Formula & Space group & System & Method & Remark & Result & experiment \\
\hline
α-elemental tin & - & - & PBE & - & G$_{Hill}$ 21.02 GPa; Hill Young's modulus E$_H$ 52.95 GPa; elastic tensor component C$_{11}$ 56.35 GPa; elastic tensor component C$_{12}$ 26.81 GPa; elastic tensor component C$_{44}$ 26.64 GPa; VRH Poisson's ratio 0.259 & C11 = 69 GPa (inelastic neutron scattering), C12 = 29 GPa (diamond), C44 = 36.2 GPa (gray tin); Sn (I41/amd): shear modulus = 20.8 GPa (polycrystal, rolled), Poisson's ratio = 0.34 (polycrystal, rolled); Sn (tetragonal (white tin), I41/amd): Young's modulus = 53 GPa \\
germanium carbide (GeC) & P3m1 & -1.5% biaxial strain in the (0001) plane & r2SCAN & - & volume per atom 12 A^3/atom & - \\
Pb$_2$GaSbO$_6$ & P4/mmm & - & r2SCAN & - & bulk modulus 170 GPa & - \\
AlB2-type hafnium diboride & - & +0.8% biaxial strain in the (0001) plane & PW91 & - & electronic density of states near the Fermi level (within about 0.2 eV) 0.104 states/eV per atom; elastic strain energy 2.128 meV per atom; direction-averaged in-plane stress σ$_{ip}$ (positive for tension) 4.658 GPa & - \\
Pt$_2$Cu$_3$Al$_5$ & P4/mmm & +0.75% biaxial strain in the (001) plane & PBE & - & volume per atom 14 A^3/atom & - \\
TiTaCSi & R3m & - & PBE & - & mass per unit volume 8.180 g cm⁻³; mean nearest-neighbor separation 2.292 Å; lattice parameter a 3.079 Å; c-axis length 19.95 Å; average distance from the Ti site to its 3 nearest neighbors 2.110 Å & - \\
HgZnS2 & P-6m2 & - & PBEsol & - & lattice parameter a 4.169 Å; c-axis length 5.957 Å; mass per unit volume 6.113 g cm⁻³; mean nearest-neighbor separation 2.407 Å & - \\
WMoSe4 & P-3m1 & +4.5% biaxial strain in the (0001) plane, other dimensions held & GFN1-xTB (tight binding) & - & calculated minimum direct band gap 0.859 eV & unstrained WMoSe4 (alloy, P63/mmc): smallest direct gap = 1.6 eV (80 K, reflectance) \\
K2NiF4-type distrontium stannate & I4/mmm & -2.4% biaxial strain in the (100) plane & PBE & - & volume per atom 15 A^3/atom & - \\
ordered NbAs$_{0.25}$P$_{0.75}$ & Cc & Cc order with 50% unlike pairs & r2SCAN & doubtful: it includes the strain energy of another functional's geometry & energy per atom referenced to the C2 atomic arrangement -1.194 meV per atom & - \\
berlinite aluminium orthophosphate & P3$_1$21 & +1% biaxial strain in the (0001) plane & PET-MAD-S 1.6+D3(BJ) (machine-learned potential) & - & elastic strain energy 0.554 meV per atom; direction-averaged in-plane stress σ$_{ip}$ (positive for tension) 0.694 GPa & - \\
InGa$_2$P$_3$ & I$\bar{4}$m2 & - & HSE03 & - & calculated VBM–CBM gap 1.9 eV & - \\